Calculations on NiAg2In [P3m1] with RPBE yield an E_form of 0.17 eV per atom.

With DFT-LDA, we obtain for TiO2 [P42/nmc] (at 8 GPa) a mean atomic volume of 9.0 A^3/atom. In the lab, TiO2 (P42/mnm) at ambient pressure shows a volume of 10.39 Å³/atom (300 K, diffraction).